DFT results

MnAu3In20Se32 (Fmm2) by r2SCAN+rVV10 (remark: the magnetic order is undecided) → largest atomic magnetic moment 4.27 μ_B, μ0M 0.04 T, Fermi-level spin polarization magnitude 7 %, lowest energy among non-FM spin configurations, referenced to FM 0.0 meV per magnetic atom
SmCuO2 (R-3m) by DFT-HSE06 (remark: 4f levels left out) → theoretical minimum vertical gap between the valence and conduction bands 3.91 eV, theoretical SOC-corrected band gap 3.75 eV
SrZnGe2 (Cmcm) by DFT-r2SCAN → theoretical VBM–CBM gap 0.00 eV
AgZn3GaS5 (P1) by a hybrid's calculation of manganese's light (HSE06 ΔSCF on r2SCAN+U's structure, scaled to measurement) → luminescence energy of divalent manganese 2.049 eV
Cs2NiAs2 (Cmcm) by DFT-r2SCAN → volume 32.4 Å3/atom
CaIn2P2(20-21) (P6_3/mmc) by r2SCAN+rVV10 (remark: may be polar) → E_surf 0.98 J/m^2
ilmenite-type lithium metaarsenate (R-3) by DFT-r2SCAN → me* 0.56 mₑ
Tl2TiO3(101) (Pnma) by DFT-r2SCAN → ionization energy 4.78 eV
HfPd12Pb3 (P4/mmm), (001) surface by PET-MAD, on structures that it relaxed and DFT didn't (remark: on the Pd side of (001), nearest to Pd) → ΔE‡(H2* dissociation, MLIP//MLIP) 0.10 eV, MLIP transition-state energy for H2 dissociation on MLIP-relaxed structures -0.07 eV, dissociative adsorption energy of H2 with fragments on neighboring sites, relaxed and evaluated with a machine-learned potential -0.45 eV
Hf4SiN2 (Cmcm), (130) surface by RPBE → H adsorption energy (RPBE) -1.15 eV
Mn2Al2Sb(111) (C2/m) by DFT-r2SCAN → E_surf 0.68 J/m^2
Al8SiO14(100) (Pmc2_1) by DFT-r2SCAN (remark: a learned potential puts a cut that couldn't be used 1.08 J/m² lower) → electron affinity (semilocal DFT) 2.50 eV, depth of the valence band maximum below the vacuum level in semilocal DFT 6.54 eV
Ba2YGaTe5 (Cmc2_1) by r2SCAN's harmonic phonons → zero-point renormalization of the band gap at fixed lattice parameters (r2SCAN phonons) -64 meV, electron–phonon band gap shift at 300 K from r2SCAN phonons, excluding thermal expansion -168 meV
rock-salt manganese telluride(100) by DFT-r2SCAN → ionization energy 4.59 eV [observed: MnTe (P63mc): ionisation energy 5 eV (film, UPS work function plus XPS valence-band maximum)]
Ag6Mo10O33 (P-1) by DFT-HSE06 → theoretical VBM–CBM gap 3.12 eV
Hf3ZrO8 (P-1), Ag_i by r2SCAN, against HSE06's band edges → donor CTL below the CB minimum 0.96 eV, energy of the defect's acceptor level (E_VBM = 0) 4.56 eV, deepest defect level measured from the nearest band edge 1.62 eV
V5Se4S4 (C2/m) by r2SCAN+rVV10 → magnetic moment per atom 0.69 Bohr magnetons per atom
BaCrP2O7 (P-1) by r2SCAN+U → magnetic moment per atom 0.00 Bohr magnetons per atom
SrBi2 (P2_1/m) by r2SCAN+rVV10 → E_form -0.73 eV per atom
Zr2V3Si4(301) (Pnma) by DFT-r2SCAN → work function φ 4.03 eV
silver thiophosphate (Pmn2_1), Va_Ag^{0}, Ag-rich conditions by DFT-r2SCAN → defect formation energy 0.60 eV
Ag8ScAl7O16 (P1) by DFT-r2SCAN → volume 13.0 Å3/atom
ScMoO2(001) (P2/c) by DFT-r2SCAN → r2SCAN molecular adsorption energy of H2 -0.11 eV
Zr5P2Te4 (R-3m) by r2SCAN+rVV10 → bulk modulus K 62 GPa
Zr2TaC3(001) (I4/mmm) by DFT-r2SCAN → E_surf 1.60 J/m^2
1T-HfS2 (P-3m1), (0001) surface by r2SCAN+rVV10 → ionization energy 6.68 eV
CdAu2SnTe2Se2 (C2) by DFT-HSE06 → theoretical minimum vertical gap between the valence and conduction bands 1.88 eV
Hf2Se3 (Cc) by r2SCAN+rVV10 → E_form -1.46 eV per atom
MoZnAl2 (I4/mmm) by DFT-r2SCAN → ρλ figure of merit 68.6 10⁻¹⁶ Ω m², ρλ along the best axis 66.0 10⁻¹⁶ Ω m², highest ρλ among the transport axes 74.4 10⁻¹⁶ Ω m², net transport spin polarization along the majority-spin direction 0.00 %
Zn3In2F8 (R-3m) by DFT-r2SCAN → E_form -2.32 eV per atom
Y2MgO (R-3m) by DFT-r2SCAN → lowest formation energy of an AB + BA antisite defect pair 1.14 eV
2H-tungsten diselenide, S_W by the study of a defect in HSE06 (with r2SCAN+rVV10's lattice and size correction) → HSE06 defect acceptor level above the VBM 0.93 eV, HSE06 depth of the defect's deepest level from the nearer band edge 0.59 eV